{"compound": "R-3m RbSmO2(0001) on Imma Zn2SnO4(101) [spinel (111)]", "method": "r2SCAN+rVV10 with HSE06 band edges", "remark": "4f levels left out", "valence band offset of RbSmO2 with respect to Zn2SnO4 [eV]": 1.30, "conduction band offset of RbSmO2 with respect to Zn2SnO4 [eV]": 3.37}
{"compound": "HfO2–Pt3Ni interface", "method": "DFT (r2SCAN)", "remark": "a learned potential made the glass; this method failed a lab check: effective work function on HfO₂", "Φ_m,eff [eV]": 4.97}
{"compound": "P-3m1 Ti2O(01-11) on P63mc InN(10-10)", "method": "r2SCAN+rVV10 with HSE06 band edges", "remark": "this method failed a lab check: a barrier's change between two metals on one substrate", "Schottky barrier height for electrons [eV]": -0.582, "Schottky barrier height for holes [eV]": 1.27}
{"compound": "Fm-3m SrO(100) on P-3m1 SrMg2N2(10-11)", "method": "r2SCAN+rVV10", "ideal work of separation (W_sep) [J/m^2]": 1.19, "minimum interfacial distance [Å]": 2.07, "interface dipole barrier [eV]": -0.788}
{"compound": "film of CuPd(110) on LiTaO3(10−10)", "method": "r2SCAN+rVV10 with HSE06 band edges", "Schottky barrier height for electrons [eV]": 1.88}
{"compound": "R-3c InF3(0001) on Fm-3m CaF2(111)", "method": "r2SCAN+rVV10 with HSE06 band edges", "valence band offset of InF3 with respect to CaF2 [eV]": -0.818, "conduction band offset of InF3 with respect to CaF2 [eV]": -3.87}
{"compound": "IrRuEr2(103) surface", "space_group": "P4/mmm, tetragonal", "method": "DFT (r2SCAN)", "γ_surf [J/m^2]": 1.94}
{"compound": "Pm-3m HfRu(111) on Fd-3m C(111), fit 4", "method": "r2SCAN+rVV10", "minimum interfacial distance [Å]": 2.24}
{"compound": "P42/mnm RuO2(100) on P-6m2 ZrTe(10-11)", "method": "r2SCAN+rVV10", "ideal work of separation (W_sep) [J/m^2]": 4.11, "minimum interfacial distance [Å]": 1.94, "ΔΦ (RuO2 relative to ZrTe) [eV]": 1.86}
{"compound": "cubic LiCl(100) on a cubic BN(110) substrate, coincidence cell 2", "method": "r2SCAN+rVV10", "ideal work of separation (W_sep) [J/m^2]": 0.489, "minimum interfacial distance [Å]": 2.22, "interface dipole barrier [eV]": -0.657}
{"compound": "GaAs1−xPx (x = 0.0625)/AlAs1−xPx (x = 0.5) heterojunction, coherently strained to (001)-oriented GaAs", "method": "HSE06 + SOC", "conduction band offset of AlAs0.5P0.5 with respect to GaAs0.9375P0.0625 [eV]": -0.169, "valence band offset of GaAs0.9375P0.0625 with respect to AlAs0.5P0.5 [eV]": 0.737, "calculated E_g(GaAs0.9375P0.0625) [eV]": 1.35, "calculated E_g(AlAs0.5P0.5) [eV]": 1.92}
{"compound": "Pm-3m Ti3AlN(100) on Fd-3m MgAl2O4(100)", "method": "r2SCAN+rVV10 with HSE06 band edges", "remark": "this method failed a lab check: a barrier's change between two metals on one substrate", "Schottky barrier height for electrons [eV]": 2.70, "Schottky barrier height for holes [eV]": 4.57}
{"compound": "C2/m Ni3Sn4(001) on Fm-3m MgO(100), fit 2", "method": "r2SCAN+rVV10", "minimum interfacial distance [Å]": 2.21, "interface dipole barrier [eV]": 1.14}
{"compound": "trigonal SrZn2As2(0001)/tetragonal HfO2(101) junction", "method": "r2SCAN+rVV10 with HSE06 band edges", "valence band offset of SrZn2As2 with respect to HfO2 [eV]": 3.94, "conduction band offset of SrZn2As2 with respect to HfO2 [eV]": -1.28}
{"compound": "CrB-type YSi(010) surface", "method": "DFT (r2SCAN)", "workfunction [eV]": 2.32}
{"compound": "hexagonal CdS(11-20) on a SiO2(001) [I-42d] substrate, coincidence cell 2", "method": "r2SCAN+rVV10", "ideal work of separation (W_sep) [J/m^2]": 1.28, "minimum interfacial distance [Å]": 2.10, "interface dipole barrier [eV]": -2.30}
{"compound": "Immm K2PtS2(001) on Fd-3m C(100)", "method": "r2SCAN+rVV10", "ideal work of separation (W_sep) [J/m^2]": 0.476, "minimum interfacial distance [Å]": 3.05, "interface dipole barrier [eV]": -2.33}
{"compound": "1L-antimonene/ZrN(100) interface", "method": "r2SCAN+rVV10 with HSE06 band edges", "remark": "the sheet didn't stay whole; this method failed a lab check: a barrier's change between two contacts, against spectra", "Schottky barrier height for electrons [eV]": 0.565, "Schottky barrier height for holes [eV]": 0.904}
{"compound": "InxGa1−xAs (x = 0.75)/Al0.125Ga0.875As0.1875Sb0.8125 heterojunction, coherently strained to (001)-oriented AlAs0.25Sb0.75", "method": "HSE06 + SOC", "conduction band offset of Al0.125Ga0.875As0.1875Sb0.8125 with respect to In0.75Ga0.25As [eV]": 0.777, "valence band offset of In0.75Ga0.25As with respect to Al0.125Ga0.875As0.1875Sb0.8125 [eV]": -0.423, "calculated E_g(In0.75Ga0.25As) [eV]": 0.319, "calculated E_g(Al0.125Ga0.875As0.1875Sb0.8125) [eV]": 0.674}
{"compound": "1L-SnSe/VN(100) interface", "method": "r2SCAN+rVV10 with HSE06 band edges", "remark": "this method failed a lab check: a barrier's change between two contacts, against spectra", "Schottky barrier height for electrons [eV]": 0.494, "Schottky barrier height for holes [eV]": 1.05}
{"compound": "orthorhombic ScSi(010) on a cubic Co2MnSi(110) substrate, coincidence cell 2", "method": "r2SCAN+rVV10", "ideal work of separation (W_sep) [J/m^2]": 2.56, "minimum interfacial distance [Å]": 2.43, "ΔΦ (ScSi relative to Co2MnSi) [eV]": -2.12}
{"compound": "Fd-3m Mg2GeO4(111) on Pmc21 ScAlN2(100) [wurtzite (11-20)]", "method": "r2SCAN+rVV10 with HSE06 band edges", "valence band offset of Mg2GeO4 with respect to ScAlN2 [eV]": -2.43, "conduction band offset of Mg2GeO4 with respect to ScAlN2 [eV]": -1.39}
{"compound": "tetragonal In(001) on an orthorhombic Cu2CdSiSe4(010) substrate", "method": "r2SCAN+rVV10", "minimum interfacial distance [Å]": 2.67, "interface dipole barrier [eV]": -0.323}
{"compound": "P3121 AlPO4(0001) on R-3 NaBiO3(0001)", "method": "r2SCAN+rVV10 with HSE06 band edges", "valence band offset of AlPO4 with respect to NaBiO3 [eV]": 0.876, "conduction band offset of AlPO4 with respect to NaBiO3 [eV]": 6.08}
{"compound": "Pt3Ho2Li", "space_group": "C2/m, monoclinic", "method": "DFT (r2SCAN)", "volume per atom [Å³ per atom]": 18.7}
{"compound": "CaBe2Ge2-type Ir2YSi2", "method": "hybrid DFT (HSE06)", "calculated energy band gap [eV]": 0.00, "expt.": "band gap = 0 eV (a metal, no gap)"}
{"compound": "ZnxCd1−xSe (x = 0.5625)/CdxMg1−xSe (x = 0.1875) heterojunction, coherently strained to (001)-oriented Zn0.75Cd0.25Se", "method": "HSE06 + SOC", "conduction band offset of Cd0.1875Mg0.8125Se with respect to Zn0.5625Cd0.4375Se [eV]": 0.551, "valence band offset of Zn0.5625Cd0.4375Se with respect to Cd0.1875Mg0.8125Se [eV]": 0.625, "calculated E_g(Zn0.5625Cd0.4375Se) [eV]": 1.79, "calculated E_g(Cd0.1875Mg0.8125Se) [eV]": 2.96}
{"compound": "Sc2YB6", "space_group": "P6/mmm, hexagonal", "method": "DFT (r2SCAN)", "net magnetization [μ_B/atom]": 0.00}
{"compound": "cubic Ba2MgWO6(100) on an orthorhombic YCuS2(100) substrate", "method": "r2SCAN+rVV10", "ideal work of separation (W_sep) [J/m^2]": 0.916, "minimum interfacial distance [Å]": 2.25, "interface dipole barrier [eV]": -2.02}
{"compound": "cubic TiN(100) on a TiO2(100) [P42/mnm] substrate", "method": "r2SCAN+rVV10", "remark": "this method failed a lab check: work of separation", "ideal work of separation (W_sep) [J/m^2]": 1.56}
{"compound": "orthorhombic BiTaO4(110)/cubic C(111) junction", "method": "r2SCAN+rVV10 with HSE06 band edges", "valence band offset of BiTaO4 with respect to C [eV]": -1.19, "conduction band offset of BiTaO4 with respect to C [eV]": -2.28}
{"compound": "cubic Co2FeAl(111) on top of rhombohedral Al2O3(0001)", "method": "r2SCAN+rVV10 with HSE06 band edges", "remark": "this method failed a lab check: a barrier's change between two metals on one substrate", "Schottky barrier height for electrons [eV]": 4.46, "Schottky barrier height for holes [eV]": 3.74}